Simulation summary

monoclinic Al1 O6 Sc1 Y2 (No. 12)
functional: SevenNet-0+D3(BJ) (machine-learned potential)
atomic volume: 11 Å3/atom

CdZn4O5 (I4/mmm), +2% biaxial strain in the (001) plane, other dimensions held
functional: MACE-MPA-0 (machine-learned potential)
strain energy per atom: 8.193 meV/atom
mean in-plane stress σ_∥ (positive = tensile): 5.634 GPa

triclinic C14H14N4O4 (No. 2)
functional: vdW-DF3-opt2
computed min. direct gap: 1.620 eV

monoclinic Al1 Fe6 Ga2 (No. 12)
functional: hybrid DFT (HSE06)
density of electronic states g(E) within roughly 0.2 eV on either side of the Fermi level: 0.225 states/eV per atom
spin polarisation of the electronic states near the Fermi level: -16.62 %
maximum site-projected spin moment: 2.919 μB

monoclinic K1 O3 Ru1 (No. 14), ε_biax = +1% in the (001) plane
functional: optPBE-vdW
magnetization M: 0.2 μB/atom

monoclinic ordered Hg0.5Zn0.5Se (No. 8), under uniaxial strain of -0.75% in the [11-20] direction
functional: DFT (r2SCAN)
atomic volume: 26 Å3/atom

rhombohedral Al1 La1 Se3 (No. 167)
functional: PBEsol+D3
CBM effective mass: 0.70 m_e

orthorhombic Cd1 Hg3 S1 Te3 (No. 25)
functional: DFT (PBEsol)
reflectivity at 589 nm: 37.20 %
index of refraction at 589 nm: 3.265
k (589 nm): 1.614
index of refraction at 193 nm: 1.430
k (193 nm): 2.167

cubic Al1 Fe1 La2 S6 (No. 225)
functional: DFT (PBEsol)
remark: doubtful
maximum site-projected spin moment: 1.692 μB

tetragonal Hg1 Pt2 Sc1 (No. 123)
functional: DFT (r2SCAN)
reflectivity at 589 nm: 50.58 %
index of refraction at 589 nm: 3.869
k (589 nm): 2.758
k (193 nm): 1.961

monoclinic Al1 Ga1 Mg1 S3 Se1 (No. 8)
functional: hybrid DFT (HSE06)
enthalpy of formation: -1.1 eV atom⁻¹

B20 chromium monogermanide
functional: N12
density of electronic states g(E) within roughly 0.2 eV on either side of the Fermi level: 1.067 states/eV per atom
spin polarisation of the electronic states near the Fermi level: 25.37 %
maximum site-projected spin moment: 0.700 μB

hexagonal Br1 Cs1 F2 (No. 194), at the lattice parameters of CsIF2
functional: BLYP
C33: 18.81 GPa
C44: 1.87 GPa
Poisson's ratio from the Hill-averaged bulk and shear moduli: 0.342
polycrystalline longitudinal sound velocity: 2.071 km/s
polycrystalline transverse sound velocity: 1.015 km/s
Debye temperature from elastic constants: 103.0 K

Co4Fe5Ni (P2/m)
functional: EAM (force field)
remark: doubtful
shear modulus (VRH average): 62.66 GPa
Young's modulus (Voigt–Reuss–Hill average): 168.0 GPa
Poisson's ratio from the Hill-averaged bulk and shear moduli: 0.340
polycrystalline longitudinal sound velocity: 5.567 km/s
polycrystalline transverse sound velocity: 2.739 km/s
Debye temperature from elastic constants: 406.8 K

tetragonal Hg1 Pb3 Se4 (No. 123)
functional: hybrid DFT (HSE06)
density of electronic states g(E) within roughly 0.2 eV on either side of the Fermi level: 0.056 states/eV per atom

orthorhombic C3 Ta1 Ti3 (No. 63)
functional: GFN1-xTB (tight binding)
atomic volume: 10 Å3/atom

monoclinic Cl1 Na1 O2 (No. 15)
functional: v2-sregTM
remark: doubtful
hole eff. mass (directional harmonic avg.): 4.281 m_e

tetragonal Ga1 In1 Li2 Te4 (No. 121)
functional: PET-OMat-S (machine-learned potential)
remark: without LO-TO splitting
top zone-centre optical mode: 311 cm-1

cubic chromium(III) chloride (No. 221)
functional: PBEsol+SOC
remark: not the ground state
density of electronic states g(E) within roughly 0.2 eV on either side of the Fermi level: 1.215 states/eV per atom
maximum site-projected spin moment: 2.830 μB
largest absolute orbital contribution to an atom's magnetic moment: 0.082 μB
experimental value: CrCl3 (R-3): ordered moment 2.86 μB (single crystal, for Cr, 5.5 K, single-crystal neutron diffraction)

monoclinic Ag3 P11 (No. 8), under 3 GPa
functional: HSEsol
computed E_g: 1.4 eV

orthorhombic Ag1 Au3 Bi2 In3 (No. 20), at the lattice parameters of Au3AgIn3Sb2
functional: DFT (r2SCAN)
density of electronic states g(E) within roughly 0.4 eV on either side of the Fermi level: 0.331 states/eV per atom

Na2Li2MgZnTe4 (Cm)
functional: hybrid DFT (HSE06)
computed E_g: 2.0 eV

trigonal S6 Sn2 Zr1 (No. 162), P-31m atomic arrangement with 67% mixed pairs
functional: HSE06+D3
computed E_g: 1.6 eV

RaNiCl6 (R-3m)
functional: PET-MAD-S 1.6 (machine-learned potential)
remark: without LO-TO splitting
top zone-centre optical mode: 317 cm-1

rhombohedral Mg1 Pb3 S2 Se2 (No. 160)
functional: DFT (PBEsol)
CBM effective mass: 0.24 m_e

monoclinic Cd8 S5 Se1 Te2 (No. 10)
functional: DFT (PBEsol)
atomic volume: 22 Å3/atom

cubic U1 V2 (No. 227)
functional: DFT (PBEsol)
remark: without LO-TO splitting
top zone-centre optical mode: 347 cm-1

orthorhombic Sn1 Te4 Zr1 (No. 36)
functional: HSE06+D3
atomic volume: 32 Å3/atom

tetragonal Cu1 Mg5 Rh1 (No. 123)
functional: hybrid DFT (HSE06)
density of electronic states g(E) within roughly 0.2 eV on either side of the Fermi level: 0.325 states/eV per atom
shear modulus (VRH average): 25.48 GPa
Young's modulus (Voigt–Reuss–Hill average): 66.55 GPa
C11: 103.5 GPa
C12: 25.43 GPa
C13: 44.49 GPa

cubic Ag1 Ti1 (No. 221)
functional: DFT (PBEsol)
enthalpy of formation: 0.1 eV atom⁻¹
experimental value: Ag1 Ti1 (P4/nmm): formation enthalpy -3.199 kJ/mol (powder, direct synthesis calorimetry)

triclinic O8 P2 Zn3 (No. 2), under uniaxial strain of -1.5% in the [010] direction
functional: GW (G0W0 from r2SCAN)
computed E_g: 6.1 eV

cubic As1 Fe3 (No. 223)
functional: DFT (LDA)
density of electronic states g(E) within roughly 0.2 eV on either side of the Fermi level: 0.738 states/eV per atom
spin polarisation of the electronic states near the Fermi level: -34.61 %
maximum site-projected spin moment: 2.236 μB